{"compound": "AgSe", "space_group": "No. 66", "method": "PET-OMAD-S (machine-learned potential)", "enthalpy of formation [eV per atom]": 0.03}
{"compound": "Na2TaNbO6", "space_group": "R3", "system": "at 4 GPa", "method": "HSE06@PBE", "theoretical E_gap [eV]": 4.77}
{"compound": "YPdCd", "space_group": "No. 216", "method": "r²SCAN", "remark": "doubtful", "density of states within about 0.2 eV of the Fermi energy [states/eV per atom]": 0.553}
{"compound": "ordered In0.5Ga0.5N", "space_group": "No. 156", "method": "LAK", "electron band mass [mₑ]": 0.10}
{"compound": "TaNbAsP", "space_group": "No. 8", "method": "GGA-PBEsol", "lattice constant a [angstrom]": 11.94, "b-axis lattice constant [angstrom]": 3.363, "cell length c [angstrom]": 10.16, "density ρ [g cm⁻³]": 9.669, "mean nearest-neighbour distance [angstrom]": 2.535, "angle between the a and c axes of the conventional cell [degrees]": 106.4}
{"compound": "Hf5S9Se", "space_group": "P3m1", "method": "MACE-MPA-0+D3(BJ) (machine-learned potential)", "elastic stiffness coefficient c44 [GPa]": 7.86, "polycrystalline Poisson's ratio ν (Hill average)": 0.257}
{"compound": "In5Sn", "space_group": "No. 155", "system": "-2% biaxial strain in the (0001) plane", "method": "PBE+SOC", "remark": "doubtful: the k-mesh, or the interpolation on it, may be too coarse", "density of states within about 0.2 eV of the Fermi energy [states/eV per atom]": 0.548}
{"compound": "palmierite-type Sr3P2O8", "system": "-1% uniaxial strain along [11-20]", "experimental value": "unstrained Sr3P2O8 (R-3m): volume 12.76 Å³/atom (300 K, diffraction)", "method": "r²SCAN", "atomic volume [Å3/atom]": 12.7}
{"compound": "Ag2ZnSnS4", "space_group": "I-42m", "method": "GGA-PBE", "atomic volume [Å3/atom]": 23.6}
{"compound": "InSc2AlN4", "space_group": "P3m1", "method": "GGA-PBE", "density ρ [g cm⁻³]": 4.296, "mean nearest-neighbour distance [angstrom]": 2.037, "lattice constant a [angstrom]": 3.443, "cell length c [angstrom]": 10.83, "average Sc-site bond length (4 nearest neighbors) [angstrom]": 2.090}
{"compound": "Ti3Nb2Al3", "space_group": "P63/mcm", "method": "GGA-PBEsol", "enthalpy of formation [eV per atom]": -0.22}
{"compound": "RuCo2NiSi8", "space_group": "No. 123", "system": "at 6 GPa", "method": "GGA-PBEsol", "density of states within about 0.4 eV of the Fermi energy [states/eV per atom]": 0.339}
{"compound": "Cu2O", "space_group": "No. 224", "experimental value": "band gap 2.17 eV (cuprite)", "method": "GW (G₀W₀@PBE)", "theoretical E_gap [eV]": 1.22}
{"compound": "Lu4C2TeSe", "space_group": "No. 160", "method": "HSE", "theoretical E_gap [eV]": 0.49}
{"compound": "GeSe", "space_group": "No. 63", "experimental value": "GeSe (Pnma): volume 22.91 Å³/atom (diffraction)", "method": "rev-vdW-DF2", "atomic volume [Å3/atom]": 23.0}
{"compound": "BiGaN2", "space_group": "P4/mmm", "method": "PET-MAD-S 1.6 (machine-learned potential)", "shear modulus (VRH average) [GPa]": 84.96, "E_VRH [GPa]": 216.1, "elastic stiffness coefficient c11 [GPa]": 268.5, "elastic stiffness coefficient c12 [GPa]": 94.28, "elastic stiffness coefficient c13 [GPa]": 105.3, "elastic stiffness coefficient c33 [GPa]": 273.5}
{"compound": "Cd2ZrTiO4S2", "space_group": "No. 107", "method": "LDA", "enthalpy of formation [eV per atom]": -2.12}
{"compound": "ordered InP0.5As0.5", "space_group": "No. 115", "system": "+1.2% shear strain between [110] and [001]", "method": "PET-OMAD-S (machine-learned potential)", "strain energy [meV per atom]": 0.482, "τ_shear [GPa]": 0.466}
{"compound": "beta-MoGe2", "space_group": "I4/mmm", "system": "+3.6% shear strain between [100] and [001]", "method": "r²SCAN", "mean nearest-neighbour distance [angstrom]": 2.657, "shortest Mo–neighbor distance in the first coordination shell [angstrom]": 2.668, "longest Mo bond length in the first coordination shell [angstrom]": 2.772}
{"compound": "Zr4CN3", "space_group": "No. 221", "system": "at 7.5 GPa", "method": "GGA-PBEsol", "atomic volume [Å3/atom]": 11.7}
{"compound": "FeTe", "space_group": "No. 194", "experimental value": "FeTe (P4/nmm): ordered moment 2 μB (for Fe)", "method": "GGA-PBE", "remark": "not the ground state; doubtful", "average Fermi velocity [10⁵ m/s]": 1.351, "maximum atom-resolved spin moment [Bohr magnetons]": 2.420}
{"compound": "gamma-Co2SiO4", "system": "+1.6% biaxial strain in the (110) plane", "method": "GGA-PBEsol", "theoretical E_gap [eV]": 0.00}
{"compound": "CaSiN2", "space_group": "P-6m2", "method": "rev-vdW-DF2", "density of states within about 0.2 eV of the Fermi energy [states/eV per atom]": 0.777, "average Fermi velocity [10⁵ m/s]": 3.100}
{"compound": "Heusler Ni2MnSi", "method": "GGA-PBEsol", "enthalpy of formation [eV per atom]": -0.40}